DFT results

Within BEEF-vdW, WNbTa₂Ge₂Si₆ (I4mm) is found to have a volume of 14.9 Å³/atom.
Within GGA-PBEsol, Ge3Si (P-4m2) (at 2 GPa) is found to have a volume of 21.4 Å³/atom.
MgCaBa (I4mm) (+2% (110) biaxial strain) was studied in WC (remark: doubtful: it relaxed to a cell whose proportions differ from the given one's by over 8%), where its volume equals 39.2 Å³/atom.
In experiments on TiAu (Pm-3m), the volume is 17.23 Å³/atom (diffraction). B11 TiAu (P4/nmm) was studied in HSE12, where its volume equals 16.6 Å³/atom.
Within PET-MAD-S 1.6 (machine-learned potential), ordered CaAuAs₀.₅P₀.₅ (P3m1) (remark: doubtful) is found to have a volume of 21.7 Å³/atom.
When unstrained LaCuO2 (R-3m) is measured, the volume is 18.10 Å³/atom (diffraction). Within PBEsol+U, delafossite LaCuO2 (R-3m) (+1.2% biaxial strain in the (0001) plane) is found to have a volume of 17.9 Å³/atom.
In the lab, LiOH (P4/nmm) shows a volume of 9.08 Å³/atom (diffraction). LiOH (Ama2) was studied in PBEsol+D3(BJ), where its volume equals 7.3 Å³/atom.
Within HSE06 hybrid DFT, ordered CdS₀.₇₅Te₀.₂₅ (Cm) (uniaxially strained by -1% along [100]) is found to have a volume of 27.7 Å³/atom.
In experiments on Ba3Nb2O8 (R-3m), the volume is 17.29 Å³/atom (diffraction). palmierite-type Ba3Nb2O8 (R-3m) was studied in r2SCAN+D3(BJ)-ATM, where its volume equals 17.3 Å³/atom.
In experiments on VHfF6 (Fm-3m), the volume is 16.25 Å³/atom (diffraction). Within SevenNet-l3i5 (machine-learned potential), VHfF₆ (Fm3̄m) is found to have a volume of 17.5 Å³/atom.
As measured, NbLiO2 (P63/mmc) has a volume of 9.66 Å³/atom (diffraction). layered NbLiO₂ was studied in DFT-LDA, where its volume equals 9.1 Å³/atom.
In₃B₃As₄Sb₂ (P3m1) was studied in PET-OMat-S (machine-learned potential), where its volume equals 22.7 Å³/atom.
Within PET-OMAD-S (machine-learned potential), MgZrSb (P4/nmm) is found to have a volume of 22.7 Å³/atom.
RbNaMgO2 (C2/c) (+3% biaxial strain in the (001) plane) was studied in r2SCAN+D3(BJ), where its volume equals 16.1 Å³/atom.
W2N (P63/mmc) (-0.8% biaxial strain in the (0001) plane) was studied in BLYP, where its volume equals 12.6 Å³/atom.
ZnBeB (F4̄3m) was studied in HISS, where its volume equals 10.1 Å³/atom.